CoNiO2 (R-3m, #166), F on the O site (FO), dopant: F, 25%
functional: LDA
remark: not the ground state; doubtful
density of states within about 0.4 eV of the Fermi level: 1.286 states/eV per atom
spin polarisation near the Fermi level: -59.34 %
net spin moment of the cell: 8.023 μB
largest spin moment on one atom: 2.309 μB

Mo3WO12 (Im-3m)
functional: r2SCAN
remark: doubtful
mean electron mass: 0.23 m_e

rock-salt NbC (Fm-3m, #225), Cl on the C site (ClC), dopant: Cl, 12.5%
functional: r2SCAN
lattice constant a: 4.574 Å
mean distance from the doped site to its 6 nearest neighbours: 2.493 Å
change in volume per atom: 6.364 %

LiBaP (P31m, #157), Se on the P site (SeP) (next to 3 Ba and 6 Li), 1-in-9 replacement
functional: LDA
remark: doubtful: it includes the strain energy of another functional's geometry
substitution energy: -0.7 eV

Hf3Si3P8 (Imm2, #44)
functional: LDA
lattice constant a: 7.102 Å
lattice constant b: 7.492 Å
lattice constant c: 10.02 Å

ordered Zr0.5Ti0.5N (P2/m, #10), O on the N site (ON) (next to 2 Ti and 4 Zr), 1-in-16 replacement
functional: PBEsol
density of states within about 0.4 eV of the Fermi level: 0.369 states/eV per atom

rock-salt ScN, (001) face, 6.7 Å thick film
functional: PBE
ionization energy: 3.6 eV

ordered In0.5Ga0.25Al0.25N (P3m1, #156), (11-20) face, 6.7 Å thick film
functional: PBE
ionization energy: 5.5 eV

TiNbO4 (Cmmm, #65), (010) face, 13.6 Å thick film
functional: PBE
work function: 4.4 eV

Sn3Te2 (P21/m, #11), (010) face, 6.0 Å thick film
functional: PBE
electron affinity: 4.1 eV

YAlO3 (R-3c, #167), (11-20) face, 7.9 Å thick film
functional: MACE-MPA-0 (machine-learned potential)
surface energy: 1.2 J/m2

MoCrC2 (P-3m1, #164), (10-10) face, 9.7 Å thick film
functional: PBE+D2
remark: doubtful
work function: 4.5 eV

GeS (R3m, #160), (11-20) face, 3.8 Å thick film
functional: HSEsol
remark: doubtful: the cells may differ in a second way, such as a distortion that only some of them made, so their differences needn't come from the stated change
calculated smallest direct gap: 2.192 eV
measured: bulk GeS (Pnma): smallest direct gap = 1.7 eV (single crystal, 20 K, photoreflectance)

ordered HfTa0.5Nb0.5C2 (C2/m, #12)
functional: AM05
density of states within about 0.2 eV of the Fermi level: 0.298 states/eV per atom

InGa3AlBP6 (P1, #1)
functional: HSE06@PBE
calculated band gap: 1.9 eV

Li2NbSbO6 (R3, #146), Ni on the Li site (NiLi) (6-fold site), 1-in-8 replacement
functional: PBE
lattice constant a: 5.197 Å
lattice constant c: 13.90 Å
mean distance from the doped site to its 6 nearest neighbours: 2.088 Å
change in volume per atom: 1.127 %

ordered In0.5Al0.5N (P3m1, #156)
functional: PBE
calculated band gap: 0.6 eV
measured: In0.5Al0.5N (alloy, wurtzite, P63mc): optical gap = 2.56 eV (film, sputtered on sapphire, degenerate n-type 10^20-10^21 cm-3, Burstein-Moss shifted)

HfMoN2 (P-6m2), (11-20) surface, 8.8 Å film
functional: PBE
remark: doubtful: it includes the strain energy of another functional's geometry
surface energy: 2.1 J/m2

ordered Zn0.5Hg0.5S0.5Se0.5 (P3m1, #156), (11-20) face, 4.1 Å thick film
functional: PBE+D3(BJ)
remark: doubtful: it includes the strain energy of another functional's geometry
surface energy: 0.3 J/m2

HfWTe8 (P422, #89), (100) face, 6.5 Å thick film
functional: MACE-MPA-0 (machine-learned potential)
surface energy: 0.1 J/m2

ferroelectric LiTaO3 (R3c, #161), Mn on the Li site (MnLi), 1-in-8 replacement
functional: PBE
substitution energy: 3.2 eV

GeSi2N4 (P21/m, #11), (010) face, 4.4 Å thick film
functional: r2SCAN
ionization energy: 6.1 eV

AgAl (P-6m2, #187)
functional: PET-OMat-S (machine-learned potential)
volume: 17 Å³/atom
measured: AgAl (R-3m): volume = 17.18 Å³/atom (diffraction)

ordered Cd0.5Zn0.5S (R3m, #160), (11-20) face, 5.9 Å thick film
functional: PW91
ionization energy: 5.9 eV

ordered W0.4Mo0.6S0.6Se1.4 (Cm, #8)
functional: r2SCANh
calculated band gap: 1.5 eV

W2MoN3 (Amm2), neutral W vacancy (site 2 of 2), 30-atom cell, from the pure elements
functional: SevenNet-l3i5 (machine-learned potential)
defect formation energy: -1.1 eV

FeB-type HfSi (Pnma), (001) surface, 5.2 Å film
functional: PBEsol
remark: doubtful: it includes the strain energy of another functional's geometry
surface energy: 2.6 J/m2

Mn3Ir (P63/mmc, #194), (0001) face, 4.0 Å thick film
functional: PET-OMat-S (machine-learned potential)
surface energy: 2.4 J/m2

Ag, thin film exposing the (10-10) face, film thickness ~7 Å
functional: WC
remark: doubtful
density of states within about 0.2 eV of the Fermi level: 0.256 states/eV per atom

HfSSe, sheet
functional: PBEsol
electron affinity: 5.1 eV

P, Sb substituting for P in a sheet, 5.56% Sb
functional: HSE06@PBE
calculated widest gap near the Fermi level: 2.355 eV
calculated gap between filled and empty levels: 2.355 eV

SnSi2Ge3 (I-4m2, #119), (100) face, film thickness: 4.1 Å, termination: H
functional: PBEsol
ionization energy: 4.7 eV